DFT results

- GaIn$_{3}$As$_{2}$Sb$_{2}$ (No. 160), +1% uniaxial strain parallel to [11$\bar{2}$0]: vdW-DF-cx energy relative to the unstrained cell 0.545 meV/atom, uniaxial stress, positive in tension 0.595 GPa
- Sb$_{2}$Se$_{2}$Te, two-dimensional crystal, biaxial in-plane strain ε = +1.5%: DFT-PBEsol hole mass (harmonic mean over directions) 0.489 m_e, energy relative to the unstrained cell 3.345 meV/atom, mean in-plane stress, positive in tension 1.282 N/m
- Al$_{2}$SeS, two-dimensional crystal, lattice fixed to that of Ga$_{2}$SeS: PBE+D3 ionization energy 5.88 eV
- spinel zinc indate, +2% strain along [111], no Poisson relaxation: DFT-PBE mean distance to the nearest neighbour 2.116 Å, shortest distance from O to its first shell of neighbours 2.070 Å, longest distance from O to its first shell of neighbours 2.222 Å
- Hg$_{5}$CdTe$_{6}$ (No. 5), under biaxial strain of +2% in the (001) plane: HSE06@PBE computed smallest direct gap 1.221 eV
- CrHfN$_{2}$ (No. 187): DFT-PBEsol computed band gap 0.00 eV
- indium monotelluride (No. 194): r²SCAN+D3(BJ) computed band gap 0.50 eV; vs measured: InTe (P63/mmc): band gap 2.1 eV (film, 1 layer, scanning tunnelling spectroscopy)
- Si2GeO6 (C222), +2% biaxial strain in the (001) plane, other dimensions held: DFT-r2SCAN mean distance to the nearest neighbour 1.637 Å, shortest distance from Ge to its first shell of neighbours 1.741 Å, longest distance from Ge to its first shell of neighbours 1.741 Å
- 2H-tungsten diselenide, under biaxial strain of +1.5% in the (0001) plane: rev-vdW-DF2 volume 21.1 Å³ per atom; vs measured: unstrained WSe2 (P63/mmc): volume 20.26 Å³/atom (diffraction)
- InNi$_{2}$La$_{2}$ (No. 55): DFT-PBE largest spin moment on one atom 0.000 μB
- Ba$_{3}$O$_{2}$Se (No. 139): PW91 electron effective mass 0.43 electron masses
- cinnabar (mercury sulfide) (No. 154), under biaxial strain of -0.75% in the (10$\bar{1}$0) plane: PBE+D3(BJ) energy relative to the unstrained cell 0.444 meV/atom, mean in-plane stress, positive in tension -0.365 GPa
- BeCo$_{2}$Ti (No. 225): DFT (LDA) (remark: doubtful) density of states within about 0.2 eV of the Fermi level 0.176 states/eV per atom
- InSbSTe$_{2}$ (No. 160): PBE+D3 (remark: doubtful: it includes the strain energy of another functional's geometry) formation energy -0.28 eV per atom
- Zn$_{2}$SSe (No. 115): DFT-PBE bulk modulus 64 GPa
- nickel tungstate (No. 65), AFM, alternating (010) planes: DFT (LDA) density of states within about 0.4 eV of the Fermi level 0.419 states/eV per atom, largest spin moment on one atom 0.978 μB; vs measured: NiWO4 (P2/c): ordered moment 2.25 μB (single crystal, for Ni, single-crystal neutron diffraction)
- cobalt(II) selenide (No. 194): DFT-PBE volume 14.6 Å³ per atom; vs measured: volume 15.12 Å³/atom (diffraction)
- trichromium silicide (No. 223): DFT-PBEsol volume 11.2 Å³ per atom; vs measured: volume 11.81 Å³/atom (diffraction)
- ZnCd$_{7}$Se$_{8}$ (No. 156): DFT-PBEsol hole mass (harmonic mean over directions) 0.171 m_e
- GaAuScY (No. 215), under biaxial strain of -1.6% in the (001) plane: PET-OMAD-S (machine-learned potential) energy relative to the unstrained cell 2.303 meV/atom, mean in-plane stress, positive in tension -1.110 GPa
- Ta2WCN2 (P3m1): SevenNet-l3i5 (machine-learned potential) elastic constant C44 154.2 GPa, Poisson's ratio (Hill average) 0.297, longitudinal speed of sound in a polycrystal 6.079 km/s, transverse speed of sound in a polycrystal 3.264 km/s, elastic Debye temperature 491.0 K
- AgCo (No. 187): DFT-PBEsol magnetic moment 0.86 μB per atom
- Hf$_{2}$CaSrO$_{6}$ (No. 44): PBE+U lowest optical phonon at the zone centre (negative if imaginary) 34.04 cm⁻¹
- Ga$_{3}$AlO$_{6}$ (No. 146), under biaxial strain of -2% in the (0001) plane: DFT-PBE computed smallest direct gap 3.450 eV; vs measured: Al0.5Ga1.5O3 (alloy, monoclinic beta, C2/m): band gap 5.15 eV (film, XPS energy loss onset)